Simulation summary

We ran MACE-MPA-0 (machine-learned potential) on ordered Ga₀.₅Al₀.₅Te (I4/mcm, #140) (remark: without LO-TO splitting) and found that its highest optical phonon frequency at Γ is 329 cm⁻¹.
We ran DFT-PBEsol on Ag7Al (Fm-3m) and found that its lowest zone-center optical phonon frequency (negative if imaginary) is 52.00 cm⁻¹.
We ran rev-vdW-DF2 on Ge2ZnO2Cl2 (C2/m) (remark: doubtful: two programs disagree under rev-vdW-DF2) and found that its electron effective mass m* is 0.60 mₑ.
When A15 trimolybdenum silicide (Pm3̄n, #223) is calculated with OFR2, the computed band gap is 0.0 eV. When it is measured, the band gap is 0 eV (a metal, no gap).
We ran DFT (r2SCAN) on Al₂B₂P₃N (P3m1, #156) and found that its D_calc is 2.846 g/cm^3, its average distance from each atom to its closest neighbor is 1.968 angstrom, its a is 3.314 angstrom, its lattice parameter c is 11.20 angstrom and its average of the 4 shortest interatomic distances from the N site is 1.965 angstrom.
When Zn₃PrBi₂ (P3̄m1, #164) (in the unit cell of Li₃PrBi₂) is calculated with DFT-PBEsol, the net magnetization is 0.4 μB/atom.
When RbGeCl3 (Pmn21) is calculated with DFT-PBEsol, the directional harmonic mean hole mass ⟨1/m_h*⟩⁻¹ is 1.644 mₑ and the total-energy difference E − E_R3̄ is 20.62 meV atom⁻¹.
We ran DFT (LDA) on KCoBr3 (P63/mmc) (no spin) and found that its computed band gap is 0.0 eV.
When EuCuBi (P6₃/mmc, #194) is calculated with DFT-PBEsol, the maximum site-projected spin moment is 6.584 Bohr magnetons.
When Ir₄Cd₃Si (I4/mmm, #139) is calculated with DFT-PBEsol, the density of states within about 0.2 eV of the Fermi energy is 0.366 states/eV per atom, the Hill shear modulus is 49.48 GPa, the isotropic Young's modulus in the Voigt–Reuss–Hill (VRH) scheme is 137.5 GPa, the elastic constant C11 is 313.4 GPa, the elastic constant C12 is 139.8 GPa and the elastic constant C13 is 183.0 GPa.
When Cr₄Cu₂CN (Pmm2, #25) is calculated with PBEsol+DMFT, the largest long-lived d-shell local moment in the paramagnetic state is 0.856 Bohr magnetons, the maximum instantaneous local moment of a d shell is 2.251 Bohr magnetons and the quasiparticle mass enhancement is 1.594.
When tungsten thiotetrabromide (P1̄, #2) (0.5 GPa) is calculated with rev-vdW-DF2, the computed band gap is 1.1 eV.
We ran PET-OMat-S (machine-learned potential) on ordered Zn₀.₂Hg₀.₈Se₀.₄Te₀.₆ (C2/m, #12) and found that its formation energy per atom is -0.1 eV/atom.
We ran rev-vdW-DF2 on Ti2Br3ClI2 (Pm) (+1.5% shear strain between [001] and [010]) and found that its density of states within about 0.2 eV of the Fermi energy is 0.758 states/eV per atom, its strain-induced change in total energy is 0.136 meV atom⁻¹ and its shear stress component is 0.100 GPa.
When Hg₂Pb₃S₄Se (I4̄m2, #119) is calculated with DFT (r2SCAN), the formation energy per atom is -0.3 eV/atom.
When NiHgC₆N₆ (Fm3̄m, #225) is calculated with SG4, the electron effective mass m* is 1.48 mₑ.
When TiHf₂VO₈ (C222, #21) (-2% (100) biaxial strain) is calculated with CHGNet 0.3.0 (machine-learned potential), the volume per atom is 13 Å³ per atom.
When Mg3Hg3S4Te2 (P3m1) is calculated with MACE-MPA-0 (machine-learned potential) (remark: without LO-TO splitting), the highest optical phonon frequency at Γ is 314 cm⁻¹.
When PtCu₆Ge (P6̄m2, #187) is calculated with DFT (r2SCAN), the formation energy per atom is -0.1 eV/atom.
We ran DFT-PBEsol on tungsten trioxide (P4̄2₁m, #113) and found that its volume per atom is 14 Å³ per atom. In the lab, WO3 (P21/c) shows a volume of 13.22 Å³/atom (diffraction).
When Sb5Se2 (I4/mmm) is calculated with r2SCAN+D3(BJ), the lowest zone-center optical phonon frequency (negative if imaginary) is -88.01 cm⁻¹.
We ran DFT (r2SCAN) on CoAl6Ge2 (P-62m) (P-62m order with 42% unlike pairs) and found that its D_calc is 4.138 g/cm^3, its average distance from each atom to its closest neighbor is 2.474 angstrom, its a is 6.597 angstrom and its lattice parameter c is 7.797 angstrom.
We ran DFT (r2SCAN) on Ti₄BC (Imma, #74) (8 GPa) and found that its density of states within about 0.4 eV of the Fermi energy is 0.623 states/eV per atom.
When C₅H₅BrNO₄Re (P1̄, #2) is calculated with rVV10, the a is 8.235 angstrom, the lattice constant b is 10.43 angstrom, the lattice parameter c is 10.86 angstrom, the D_calc is 3.259 g/cm^3, the average distance from each atom to its closest neighbor is 1.344 angstrom and the shortest Br–X distance (X in the first shell) is 1.904 angstrom.